Simulation summary

At the MS-PBEl level, cubic SrMgLa2 (space group Fm-3m) shows a V/N of 37.3 Å^3/atom.

At the DFT-r2SCAN level, In5P3Sb2 (space group I-4m2) shows a bulk elastic modulus of 57 GPa.

According to DFT-r2SCAN, Heusler TaNi2Al (biaxially strained by +1% in the (001) plane, cell otherwise fixed) (remark: without LO-TO splitting) has a top zone-centre optical mode of 300 cm-1.

According to DFT-HSE06, monoclinic Tl2HfCl2Br4 (space group C2/m) has a computed minimum direct energy gap of 4.287 eV.

According to MACE-MPA-0 (machine-learned potential), tetragonal Mg3BN3 (space group P4/mmm) (biaxially strained by +3% in the (001) plane) has an elastic strain energy of 11.71 meV atom⁻¹ and an average in-plane stress (σ_xx + σ_yy)/2 (tensile > 0) of 5.585 GPa.

According to DFT-r2SCAN, MnFeF6 (space group R-3) (remark: not the ground state) has a density of states within about 0.2 eV of the Fermi energy of 0.330 states/eV per atom, a spin polarisation in the vicinity of the Fermi level of 99.36 % and a largest local spin magnetic moment μ_spin of 4.127 Bohr magnetons.

At the DFT-r2SCAN level, orthorhombic In3AlNSb3 (space group Amm2) (strained +1.5% in shear between [010] and [001]) shows a density of states within about 0.2 eV of the Fermi energy of 0.208 states/eV per atom, an elastic strain energy of 0.487 meV atom⁻¹ and a shear component of the stress tensor of 0.382 GPa.

At the PET-OMAD-S (machine-learned potential) level, HfZr2Pt3In3 (space group Amm2) shows a V/N of 19.0 Å^3/atom.

According to PET-OMAD-S (machine-learned potential), tetragonal Ti3Pt3Ge2Si (space group I-4m2) has a lowest q = 0 optical phonon frequency ν_opt (minus sign if imaginary) of 85.70 cm-1.

According to r²SCAN-L, cubic HfCu3Se4 (space group P-43m) has a density of states within about 0.4 eV of the Fermi energy of 0.714 states/eV per atom.

According to DFT (LDA), rhombohedral In2Al3AsBi4 (space group R3m) has an enthalpy of formation of -0.01 eV atom⁻¹.

At the DFT-PBEsol level, trigonal CsSrAlI6 (space group P312) shows a V/N of 49.0 Å^3/atom.

According to optB88-vdW, tetragonal CaAg3Ga (space group I4mm) (keeping the SrAg3Ga lattice) has a density of states within about 0.2 eV of the Fermi energy of 0.448 states/eV per atom.

According to DFT-r2SCAN, hexagonal Sc3Cu2Sn3 (space group P-62m) has a V/N of 20.2 Å^3/atom.

At the SevenNet-0 (machine-learned potential) level, Na2InBi (space group Cmcm) shows a V/N of 30.4 Å^3/atom.

At the MACE-MPA-0 (machine-learned potential) level, tetragonal LaIrSiP (space group P4/nmm) (remark: without LO-TO splitting) shows a top zone-centre optical mode of 476 cm-1.

According to Stillinger-Weber (force field), orthorhombic CdZnHg2STe3 (space group Amm2) (biaxially strained by -0.8% in the (001) plane) (remark: without LO-TO splitting) has a top zone-centre optical mode of 344 cm-1.

At the HSE12s level, tetragonal PtCd3 (space group P4/mmm) (remark: doubtful) shows an average v_F of 11.01 10⁵ m/s.

At the DFT-r2SCAN level, rhombohedral Li3AgCl4 (space group R3m) shows a hole conductivity effective mass (directional harmonic mean) of 2.636 m_e.

At the DD-r²SCANH level, hexagonal KCaScF6 (space group P-6) shows a computed minimum direct energy gap of 11.89 eV.

According to PBEsol+SOC, tetragonal Ga2GeTe (space group I-42d) (at 4 GPa) has a computed minimum direct energy gap of 0.392 eV.

According to DFT-r2SCAN, trigonal Ge5SnS4Se2 (space group P-3m1) has a V/N of 21.3 Å^3/atom.

At the MACE-MPA-0 (machine-learned potential) level, triclinic TaNbW2Mo8 (space group P-1) (biaxially strained by +2.4% in the (100) plane, cell otherwise fixed) (remark: without LO-TO splitting) shows a top zone-centre optical mode of 225 cm-1.

At the DFT-r2SCAN level, cubic Mn4Rh4BiSb3 (space group P-43m) (remark: without LO-TO splitting) shows a top zone-centre optical mode of 212 cm-1.

At the HSE06+D3(BJ) level, orthorhombic InGaTe3 (space group Cmc21) shows a computed energy band gap of 0.92 eV.

According to OFR2, tetragonal ZnZr2Ti (space group P4/mmm) has a V/N of 19.1 Å^3/atom.

At the SevenNet-l3i5 (machine-learned potential) level, trigonal LaZrCo2Si2 (space group P-3m1) (biaxially strained by -1% in the (0001) plane) shows a lowest q = 0 optical phonon frequency ν_opt (minus sign if imaginary) of 90.71 cm-1.

At the DFT-r2SCAN level, hexagonal MoAlB4 (space group P6/mmm) ([1-100] axis strained by -2.4%, remaining dimensions unchanged) shows a density of states within about 0.2 eV of the Fermi energy of 0.351 states/eV per atom, an elastic strain energy of 9.571 meV atom⁻¹ and a uniaxial tensile stress (negative in compression) of -15.17 GPa.

According to DFT-r2SCAN, rhombohedral H4PbNCl3 (space group R3) (at 12 GPa) has a lowest q = 0 optical phonon frequency ν_opt (minus sign if imaginary) of 75.23 cm-1, a one-third of the trace of the high-frequency dielectric tensor of 4.032, a mean long-wavelength refractive index of 2.008 and a birefringence (n_e − n_o) of -0.078.

According to PET-MAD-S 1.6 (machine-learned potential), rhombohedral ZnHg3SeTe3 (space group R3m) (remark: without LO-TO splitting) has a top zone-centre optical mode of 193 cm-1.

As measured, unstrained SnSe2 (P-3m1) has an optical gap of 1.21 eV (300 K, piezoreflectance). According to DFT-HSE06, rhombohedral SnSe2 (space group R-3m) (keeping the ZrSe2 lattice) has a computed energy band gap of 0.90 eV.

At the PBEsol+D3(BJ) level, rhombohedral CNH6F (space group R3m) shows a lowest q = 0 optical phonon frequency ν_opt (minus sign if imaginary) of 141.8 cm-1.